Calculated properties

Au2(O2)F6 (C2221); r2SCAN+rVV10 (remark: the magnetic order is undecided); site magnetic moment (max.): 0.59 μ_B; magnetization: 0.05 T; FM stabilisation energy against the most favourable competing order: -1 meV per magnetic atom
B1 Y5 (P2/c, No. 13); r2SCAN (remark: the magnetic order is undecided); site magnetic moment (max.): 0.36 μ_B; magnetization: 0.00 T; abs((N_↑ − N_↓)/(N_↑ + N_↓)) at E$_F$: 0.00 %; FM stabilisation energy against the most favourable competing order: -6 meV per magnetic atom
Cu1 Fe1 In2 O5 (P$\bar{6}$m2, No. 187); r2SCAN+U; site magnetic moment (max.): 3.83 μ_B; magnetization: 0.00 T; FM stabilisation energy against the most favourable competing order: -194.2 meV per magnetic atom
Cs2 Fe2 Ga1 O6 Rb1 (P2$_1$, No. 4); r2SCAN; site magnetic moment (max.): 3.57 μ_B; magnetization: 0.00 T; FM stabilisation energy against the most favourable competing order: -437 meV per magnetic atom
TiVPt2 (I4/mmm); r2SCAN; site magnetic moment (max.): 1.84 μ_B; magnetization: 0.00 T; abs((N_↑ − N_↓)/(N_↑ + N_↓)) at E$_F$: 0.00 %; FM stabilisation energy against the most favourable competing order: -106 meV per magnetic atom
In1 Ni6 Pd9 (P4/mmm, No. 123); r2SCAN (remark: the magnetic order is undecided); site magnetic moment (max.): 1.01 μ_B; magnetization: 0.41 T; abs((N_↑ − N_↓)/(N_↑ + N_↓)) at E$_F$: 78 %; FM stabilisation energy against the most favourable competing order: 1 meV per magnetic atom
Al1 Fe1 O3 (R3c, No. 161); r2SCAN+U; site magnetic moment (max.): 3.92 μ_B; magnetization: 0.00 T; FM stabilisation energy against the most favourable competing order: -138 meV per magnetic atom; vs lab value: Al1 Fe1 O3 (orthorhombic, Pna21): saturation moment per atom 0.08 μB (powder, approximate, spontaneous magnetization per Fe)
Ca2NiAg (C2/m); r2SCAN (remark: the magnetic order is undecided); site magnetic moment (max.): 0.13 μ_B; magnetization: 0.01 T; abs((N_↑ − N_↓)/(N_↑ + N_↓)) at E$_F$: 1 %; FM stabilisation energy against the most favourable competing order: -1 meV per magnetic atom
VO$_2$(B); r2SCAN+U; site magnetic moment (max.): 0.82 μ_B; FM stabilisation energy against the most favourable competing order: 5.9 meV per magnetic atom
Fe1 In1 Mg1 O4 (P2/m, No. 10); r2SCAN+U; site magnetic moment (max.): 3.85 μ_B; magnetization: 0.00 T; FM stabilisation energy against the most favourable competing order: -98.1 meV per magnetic atom
N5 Ta2 V1 (C2/m, No. 12); r2SCAN (remark: the magnetic order is undecided); site magnetic moment (max.): 0.59 μ_B; magnetization: 0.04 T; abs((N_↑ − N_↓)/(N_↑ + N_↓)) at E$_F$: 6 %; FM stabilisation energy against the most favourable competing order: -3 meV per magnetic atom
Ca4 Ni1 O2 S5 Zn2 (C2/m, No. 12); r2SCAN (remark: the magnetic order is undecided); site magnetic moment (max.): 1.36 μ_B; magnetization: 0.00 T; abs((N_↑ − N_↓)/(N_↑ + N_↓)) at E$_F$: 0.00 %; FM stabilisation energy against the most favourable competing order: -2 meV per magnetic atom
Co3 Fe1 Rh4 Si4 (Pm, No. 6); PBEsol (remark: the magnetic order is undecided); site magnetic moment (max.): 1.08 μ_B; magnetization: 0.00 T; abs((N_↑ − N_↓)/(N_↑ + N_↓)) at E$_F$: 0.00 %; FM stabilisation energy against the most favourable competing order: -3 meV per magnetic atom
Al1 Fe1 N4 Sc1 V1 (Cm, No. 8); r2SCAN; site magnetic moment (max.): 3.18 μ_B; magnetization: 0.00 T; abs((N_↑ − N_↓)/(N_↑ + N_↓)) at E$_F$: 0.00 %
Ir2 O7 Ru1 (C2/c, No. 15); r2SCAN+rVV10; site magnetic moment (max.): 0.73 μ_B; magnetization: 0.00 T; abs((N_↑ − N_↓)/(N_↑ + N_↓)) at E$_F$: 0.00 %; FM stabilisation energy against the most favourable competing order: -75 meV per magnetic atom
Bi1 Mn2 Sb1 (Pnma, No. 62); r2SCAN; site magnetic moment (max.): 4.02 μ_B; magnetization: 0.98 T; abs((N_↑ − N_↓)/(N_↑ + N_↓)) at E$_F$: 12 %; FM stabilisation energy against the most favourable competing order: 88 meV per magnetic atom
Cr2 Mg1 S4 (C2/m, No. 12); r2SCAN+rVV10; site magnetic moment (max.): 2.73 μ_B; magnetization: 0.00 T; FM stabilisation energy against the most favourable competing order: -8.7 meV per magnetic atom
Ba1 Ta3 Zn5 (P$\bar{3}$m1, No. 164); r2SCAN (remark: the magnetic order is undecided); site magnetic moment (max.): 0.15 μ_B; magnetization: 0.03 T; abs((N_↑ − N_↓)/(N_↑ + N_↓)) at E$_F$: 2 %
Ga1 Ni2 Ta3 (P2/m, No. 10); r2SCAN (remark: the magnetic order is undecided); site magnetic moment (max.): 0.29 μ_B; magnetization: 0.03 T; abs((N_↑ − N_↓)/(N_↑ + N_↓)) at E$_F$: 1 %
LiYVO4 (Pbcm); r2SCAN+U; site magnetic moment (max.): 0.70 μ_B; magnetization: 0.00 T; FM stabilisation energy against the most favourable competing order: -54 meV per magnetic atom
Fe1 S4 Y2 (Cmc2$_1$, No. 36); r2SCAN+rVV10; site magnetic moment (max.): 3.44 μ_B; magnetization: 0.00 T; FM stabilisation energy against the most favourable competing order: -10 meV per magnetic atom
Fe4O7 (C2/c); r2SCAN+U; site magnetic moment (max.): 3.81 μ_B; magnetization: 0.00 T; FM stabilisation energy against the most favourable competing order: -153 meV per magnetic atom
C1 Cr1 Ti3 (P2$_1$/m, No. 11); r2SCAN; site magnetic moment (max.): 2.63 μ_B; magnetization: 0.00 T; abs((N_↑ − N_↓)/(N_↑ + N_↓)) at E$_F$: 0.00 %
Fe1 O5 Sc1 Ta1 (P2$_1$, No. 4); r2SCAN+U; site magnetic moment (max.): 3.41 μ_B; magnetization: 0.00 T; FM stabilisation energy against the most favourable competing order: -1 meV per magnetic atom
perovskite LuNiO$_3$ (Pnma, No. 62); r2SCAN+U; site magnetic moment (max.): 1.14 μ_B; magnetization: 0.23 T; abs((N_↑ − N_↓)/(N_↑ + N_↓)) at E$_F$: 100 %; FM stabilisation energy against the most favourable competing order: 30 meV per magnetic atom; vs lab value: ordered moment 1.4 μB (for Ni, the larger of two Ni sites' moments, at 2 K, by neutron diffraction, on a powder)
Al1 C2 Cr2 Ta1 (P6$_3$/mmc, No. 194); r2SCAN; site magnetic moment (max.): 1.83 μ_B; magnetization: 0.64 T; abs((N_↑ − N_↓)/(N_↑ + N_↓)) at E$_F$: 10 %; FM stabilisation energy against the most favourable competing order: 14 meV per magnetic atom
Sn1 V1 (P$\bar{1}$, No. 2); r2SCAN; site magnetic moment (max.): 1.07 μ_B; magnetization: 0.00 T; abs((N_↑ − N_↓)/(N_↑ + N_↓)) at E$_F$: 0.00 %
S2 Se1 Ti2 (Cc, No. 9); r2SCAN+rVV10 (remark: the magnetic order is undecided); site magnetic moment (max.): 0.32 μ_B; magnetization: 0.00 T; abs((N_↑ − N_↓)/(N_↑ + N_↓)) at E$_F$: 0.00 %; FM stabilisation energy against the most favourable competing order: -3 meV per magnetic atom
O8 Sr2 Tc3 (Cmmm, No. 65); HSE06; site magnetic moment (max.): 1.55 μ_B; magnetization: 0.00 T
Cd5Mn2Fe8Ga6S28 (P1); r2SCAN (remark: the magnetic order is undecided); site magnetic moment (max.): 4.12 μ_B; magnetization: 0.11 T; FM stabilisation energy against the most favourable competing order: -466 meV per magnetic atom
Sr2Cu2IrO5 (Cmmm); r2SCAN; site magnetic moment (max.): 0.51 μ_B; magnetization: 0.00 T; abs((N_↑ − N_↓)/(N_↑ + N_↓)) at E$_F$: 0.00 %; FM stabilisation energy against the most favourable competing order: -82 meV per magnetic atom
Cu2 O6 Se1 (P$\bar{1}$, No. 2); r2SCAN+rVV10 (remark: the magnetic order is undecided); site magnetic moment (max.): 0.62 μ_B; magnetization: 0.00 T; FM stabilisation energy against the most favourable competing order: -23 meV per magnetic atom